Simulation summary

1. C10H24Cu2N4O8 (P-1), at 0.5 GPa: PBEsol+U+SOC (remark: not the ground state) calculated electronic band gap 1.9 eV
2. W3VSe8 (P-6m2), -0.8% biaxial strain in the (10-10) plane: MS0 (remark: doubtful: the gap is so narrow that the bands may be crossed or inverted) calculated electronic band gap 0.1 eV
3. KSrGeO3F (P-6m2): GW (G0W0 from PBE) calculated electronic band gap 5.2 eV
4. C6H4F8N2O6 (P-1): HSE06+D3(BJ) calculated electronic band gap 6.5 eV
5. O4 Pt1 Se1 (Cmcm), on the lattice of NiSeO4: evGW@r²SCAN calculated electronic band gap 1.8 eV
6. In4 Ir1 Pt3 Sr2 (P-4m2), at 3 GPa: optB88-vdW calculated electronic band gap 0.0 eV
7. F1 Nb1 O3 Tl2 (I4mm), -1.5% uniaxial strain along [100]: PBEsol calculated electronic band gap 1.7 eV
8. Pb1 Sr1 Te2 (P4/mmm): WC calculated electronic band gap 1.0 eV
9. delafossite copper(I) gallium oxide, +3.38% shear strain between [1-100] and [0001]: B3LYP calculated electronic band gap 2.8 eV [measured: unstrained CuGaO2 (R-3m): band gap = 2.55 eV (powder, optical absorption)]
10. Ir3 Ru1 (Pm-3m), on the lattice of FeIr3: HSE03 calculated electronic band gap 0.0 eV
11. Hf7 O16 Pb2 (R-3), +5.4% shear strain between [1-100] and [0001]: HSE06 calculated electronic band gap 4.4 eV
12. Ca4 F4 S1 Te1 (Cmmm): AM05 calculated electronic band gap 2.4 eV
13. CdHg3BeSe5 (Imm2): HSE06 calculated electronic band gap 0.7 eV
14. C3 Hf5 P2 (R-3m): HSE06 calculated electronic band gap 0.0 eV
15. Au2 In4 Sn1 (I4mm), -3.6% uniaxial strain along [001]: PBEsol calculated electronic band gap 0.0 eV
16. Fe1 Ga1 Mn1 V1 (P4_2/mmc): PBEsol calculated electronic band gap 0.0 eV